Compound & Symmetry & System & Theory & Result & experiment \\
\hline
Sn$_{2}$BNSe$_{2}$ & P2$_{1}$ & - & HSE06 & calculated band gap 1.59 eV & - \\
Ca$_{2}$CuO$_{3}$ & Immm & - & r2SCAN+U & largest atomic moment 0.55 μB; magnetisation 0.00 T; lead of parallel spins over the best other order -177 meV per magnetic atom & ordered moment = 0.09 μB (quasi one-dimensional corner-sharing Cu-O chain structure, single crystal, for Cu, zero-field muon spin relaxation) \\
chalcopyrite LiInTe$_{2}$ & - & - & r2SCAN+rVV10 & shear modulus 12 GPa; Young's modulus 30 GPa & - \\
RuAsTe & P2$_{1}$/c & - & r2SCAN+rVV10 & shear modulus 91 GPa; Young's modulus 222 GPa & - \\
ZrNb$_{2}$WO$_{4}$(AsO$_{4}$)$_{4}$ & P4 & carriers: holes & HSE06 with spin-orbit coupling where it matters, at 300 K & density-of-states mass of the holes in HSE06 4.47 mₑ & - \\
Sr$_{3}$LuBi$_{3}$ & R3c & - & perturbation theory (r2SCAN) & electronic permittivity, as AMSET was given it 12.7 & - \\
InAsTe$_{2}$ & R$\bar{3}$m & - & HSEsol & volume 27.6 Å³ per atom & - \\
Ga$_{3}$SiAsTeSe$_{2}$ & P3m1 & - & vdW-DF3-opt2 & volume 25.4 Å³ per atom & - \\
Rh$_{2}$Zr$_{2}$O$_{7}$ & Fd$\bar{3}$m & - & r2SCAN & electronic permittivity by r2SCAN 7.33 & - \\
GaO & P4$_{2}$/m & - & r2SCAN & bulk modulus 88 GPa & - \\
stannite Ag$_{2}$ZnSiSe$_{4}$ & - & temperature: 600, bands: hse06, carriers: holes, doping: 19 & r2SCAN's bands fitted to HSE06's (with spin-orbit coupling) & band gap of the bands used, in HSE06 with spin-orbit coupling 1.39 eV & - \\
Li$_{2}$CrO$_{3}$ & C2/c & - & r2SCAN+U & energy of formation -2.20 eV per atom & - \\
KZr$_{2}$Ni$_{2}$BiSb$_{2}$ & P3m1 & - & r2SCAN & volume 24.7 Å³ per atom & - \\
Cs4Mg3Cl2F8 & Cmce & - & r2SCAN & shear modulus 12 GPa; Young's modulus 32 GPa & - \\
AgZnAuSiTe$_{4}$ & I$\bar{4}$ & - & r2SCAN+rVV10 & shear modulus 19 GPa; Young's modulus 50 GPa & - \\
CdIn & R-3m & - & r2SCAN+rVV10 & energy of formation 0.02 eV per atom & - \\
MgHfZrN$_{3}$ & C2/m & - & r2SCAN, for the best-conducting or the mean polarisation & energy of the lowest plasmon for the best-conducting or the mean polarisation 2.06 eV & - \\
Cs$_{2}$GaP & P$\bar{6}$2m & - & r2SCAN & energy of formation -0.29 eV per atom & - \\
Y$_{2}$ScS$_{3}$ & P6$_{3}$/mmc & - & r2SCAN & bulk modulus 100 GPa & - \\
WO$_{3}$ & I23 & - & r2SCAN, harmonic & lowest optical phonon at Γ (negative if imaginary) by r2SCAN 59 cm⁻¹; highest phonon at Γ without the LO shift by r2SCAN 1044 cm⁻¹; lowest phonon among the waves that double the cell (negative if imaginary) by r2SCAN 66 cm⁻¹; most imaginary phonon (negative, or 0 if there is none) by r2SCAN 0 cm⁻¹; top of the phonon spectrum by r2SCAN 1075 cm⁻¹; mean phonon frequency by r2SCAN 404 cm⁻¹ & - \\
YCuZnAs2 & P3m1 & - & HSE06 & volume 19.7 Å³ per atom & - \\
Na$_{3}$P & Fm$\bar{3}$m & - & r2SCANh & calculated least direct gap 1.73 eV; density 2.01 g/cm³ & Na3P (hexagonal, P63/mmc): density = 1.74 g/cm³ (calculated density) \\
PdBi & Cmcm & - & r2SCAN+rVV10 & energy of formation -0.27 eV per atom & - \\
SrAgAl$_{3}$ & I4mm & - & r2SCAN & energy of formation -0.30 eV per atom & - \\